C12H23NO6 (P1): theory against experiment

Volume
- calculated, r2SCAN+rVV10: 8.35 Å³/atom
- experiment: 8.85 Å³/atom (170 K, diffraction)